Q: What does HSE06 give for Mg3WO6 (R-3, rhombohedral)?
A: The computed min. direct gap is 4.91 eV and the computed band gap with SOC is 4.74 eV.

Task: estimate the HSE06 result for Ca3In4O9 (Cmm2, orthorhombic).
Answer: computed min. direct gap 2.63 eV, ρ 4.61 g/cc and energy relative to the most stable decomposition products 183 meV per atom

Q: What does r2SCAN give for RuAsTe (P2_1/c, monoclinic)?
A: The computed min. direct gap is 1.37 eV.

Task: estimate the r²SCAN+rVV10 result for Ga4SnSb2Te (I-42m, tetragonal).
Answer: computed min. direct gap 0.46 eV

Task: estimate the HSE06 result for Ag2HgGeTeS3 (Cm, monoclinic).
Answer: computed min. direct gap 0.88 eV

Q: What does HSE06 give for alpha-GaPO4 (P3_121, trigonal)?
A: The computed min. direct gap is 6.83 eV.
As measured, it has a band gap of 7.1 eV.

Task: estimate the r2SCAN result for MgB2O4 (Pbcn, orthorhombic).
Answer: computed min. direct gap 6.21 eV

Q: What does HSE06 give for CaO3 (Aea2, orthorhombic)?
A: The computed min. direct gap is 4.68 eV.

Task: estimate the HSE06 result for Sr2Ge3O8 (C2/m, monoclinic).
Answer: computed min. direct gap 5.06 eV

Task: estimate the HSE06 result for AgMg2AlTe4 (I-4, tetragonal).
Answer: computed min. direct gap 2.47 eV, computed band gap with SOC 2.23 eV, ρ 4.46 g/cc and energy relative to the most stable decomposition products 11 meV per atom

Q: What does HSE06 give for CuIn2PS2 (I-4m2, tetragonal)?
A: The computed min. direct gap is 1.01 eV.

Task: estimate the HSE06 result for ScCrTeO6 (P321, trigonal).
Answer: computed min. direct gap 4.42 eV and computed band gap with SOC 4.05 eV